Crystal & Symmetry & System & Theory & Calculated minimum vertical band gap [eV] & expt. \\
\hline
AsAt3 & R-3, no. 148 & external pressure of 3 GPa & B1WC & 2.121 & - \\
RhHfAs & F-43m, no. 216 & with the lattice vectors of TiRhAs & DD-r2SCANH & 1.844 & - \\
MgGeO3 & P21/m & +3.6% biaxial strain in the (001) plane, other dimensions held & HISS & 6.131 & unstrained MgGeO3 (Pbca): optical gap 5.68 eV (polycrystal, 295 K, diffuse reflectance) \\
calcium thiogallate & Cccm, no. 66 & - & DD-RSH-CAM & 4.637 & CaGa2S4 (orthorhombic, Fddd): band gap 4.2 eV \\